First-principles data

rhombohedral Ti4C3N (R-3m, rhombohedral), biaxially strained by -0.75% in the (0001) plane
functional: PBE
a-axis lattice constant: 3.027 Å
cell length c: 29.96 Å
calculated density: 5.059 g/cm³
average nearest-neighbor distance ⟨dNN⟩: 2.131 Å
shortest Ti nearest-neighbour distance: 2.116 Å
maximum distance from Ti to its first-shell neighbors: 2.174 Å

cubic HgCr2S4 (Fd-3m, cubic)
functional: PBEsol
a-axis lattice constant: 10.17 Å
calculated density: 5.473 g/cm³
average nearest-neighbor distance ⟨dNN⟩: 2.400 Å
shortest Cr nearest-neighbour distance: 2.383 Å
maximum distance from Cr to its first-shell neighbors: 2.383 Å
measured: a = 10.235 Å (spinel), density = 5.32 g/cm³ (spinel)

rhombohedral ScYO3 (R-3c, rhombohedral)
functional: PBE
a-axis lattice constant: 5.746 Å
cell length c: 15.03 Å
calculated density: 4.216 g/cm³
average nearest-neighbor distance ⟨dNN⟩: 2.030 Å
measured: ScYO3 (perovskite, Pnma): density = 4.931 g/cm³ (from unit-cell volume)

BaCo2AsPO8 (R3), -1% biaxial strain in the (0001) plane
functional: PBE
a-axis lattice constant: 4.854 Å
cell length c: 24.79 Å
calculated density: 4.818 g/cm³
average nearest-neighbor distance ⟨dNN⟩: 1.799 Å
shortest Co nearest-neighbour distance: 2.054 Å
maximum distance from Co to its first-shell neighbors: 2.113 Å

hexagonal LaBr3
functional: r²SCAN
a-axis lattice constant: 8.068 Å
cell length c: 4.507 Å
calculated density: 4.949 g/cm³
average nearest-neighbor distance ⟨dNN⟩: 3.101 Å
measured: a = 7.965, c = 4.512 Å, density = 5.057 g/cm³ (298 K)

monoclinic Ti4PtPd3Si8 (Pm, monoclinic)
functional: PBE
a-axis lattice constant: 6.544 Å
b-axis length: 3.644 Å
cell length c: 10.12 Å
calculated density: 6.526 g/cm³
average nearest-neighbor distance ⟨dNN⟩: 2.494 Å
conventional unit-cell parameter β: 101.1 degrees

rhombohedral Ge3Si3N8 (R-3m, rhombohedral)
functional: PBE
a-axis lattice constant: 5.688 Å
cell length c: 13.93 Å
calculated density: 5.287 g/cm³
average nearest-neighbor distance ⟨dNN⟩: 1.848 Å

trigonal MoReS3Se (P3m1, trigonal)
functional: PBE+D3(BJ)
a-axis lattice constant: 3.136 Å
cell length c: 12.32 Å
calculated density: 7.236 g/cm³
average nearest-neighbor distance ⟨dNN⟩: 2.417 Å

Cu2PbO2 (C2/c), -2.25% biaxial strain in the (001) plane
functional: PBE
a-axis lattice constant: 8.083 Å
b-axis length: 8.254 Å
cell length c: 6.185 Å
calculated density: 7.933 g/cm³
average nearest-neighbor distance ⟨dNN⟩: 1.958 Å
shortest Cu nearest-neighbour distance: 1.873 Å
measured: Cu2PbO2 (C2/c): a = 8.223, b = 8.289, c = 6.015 Å (diffraction, on the paper's own axes)

W3NbS4Te4 (Pm), +2.4% biaxial strain in the (010) plane
functional: r2SCAN+D3(BJ)
a-axis lattice constant: 6.278 Å
b-axis length: 3.252 Å
cell length c: 13.68 Å
calculated density: 7.626 g/cm³
average nearest-neighbor distance ⟨dNN⟩: 2.541 Å
shortest Nb nearest-neighbour distance: 2.428 Å

ZrTiSiGe (Pm), -0.75% biaxial strain in the (001) plane
functional: PBEsol
a-axis lattice constant: 5.153 Å
b-axis length: 3.718 Å
cell length c: 6.842 Å
calculated density: 6.076 g/cm³
average nearest-neighbor distance ⟨dNN⟩: 2.564 Å
shortest Zr nearest-neighbour distance: 2.638 Å

orthorhombic NbMnIrNi (Pmm2, orthorhombic), -1% uniaxial deformation along [100]
functional: PBEsol
a-axis lattice constant: 2.702 Å
b-axis length: 3.707 Å
cell length c: 5.348 Å
calculated density: 12.36 g/cm³
average nearest-neighbor distance ⟨dNN⟩: 2.573 Å
shortest Mn nearest-neighbour distance: 2.609 Å

monoclinic GeSiO4 (Pc, monoclinic)
functional: PBEsol
a-axis lattice constant: 5.034 Å
b-axis length: 7.060 Å
cell length c: 5.151 Å
calculated density: 2.989 g/cm³
average nearest-neighbor distance ⟨dNN⟩: 1.666 Å
conventional unit-cell parameter β: 90.53 degrees

Ru3NiSi8 (Cmmm)
functional: PBEsol
remark: doubtful
a-axis lattice constant: 7.935 Å
b-axis length: 11.31 Å
cell length c: 3.836 Å

orthorhombic W2GeSi3 (Imma, orthorhombic), pressure: 3 GPa
functional: PBE
a-axis lattice constant: 4.585 Å
b-axis length: 9.182 Å
cell length c: 7.934 Å
calculated density: 10.43 g/cm³
average nearest-neighbor distance ⟨dNN⟩: 2.606 Å
shortest W nearest-neighbour distance: 2.591 Å

tetragonal Cs2ScAgCl6 (P4/mmm, tetragonal)
functional: PBEsol
a-axis lattice constant: 7.441 Å
cell length c: 5.045 Å
calculated density: 3.753 g/cm³
average nearest-neighbor distance ⟨dNN⟩: 2.709 Å